Calculated properties

As measured, unstrained Se (P3221) has a smallest direct gap of 1.95 eV (at an unstated temperature). According to HSE06+D3(BJ), trigonal elemental selenium ((10-10) biaxial strain, ε∥ = -3%, ε⊥ = 0) has a calculated smallest direct gap of 2.019 eV.

At the hybrid DFT (HSE06) level, LiSc2NbO6 [R3, rhombohedral] (+1.5% equibiaxial strain in (0001)) shows a calculated smallest direct gap of 5.525 eV, a strain energy Es of 5.243 meV/atom and a mean in-plane stress σ∥ (positive = tensile) of 4.770 GPa.

At the hybrid DFT (HSE06) level, Be2Al2Si2P5N [P1, triclinic] (-2.4% uniaxial deformation along [100]) shows a calculated smallest direct gap of 1.638 eV.

According to HISS, InBr2I [C2/m, monoclinic] has a calculated smallest direct gap of 2.386 eV.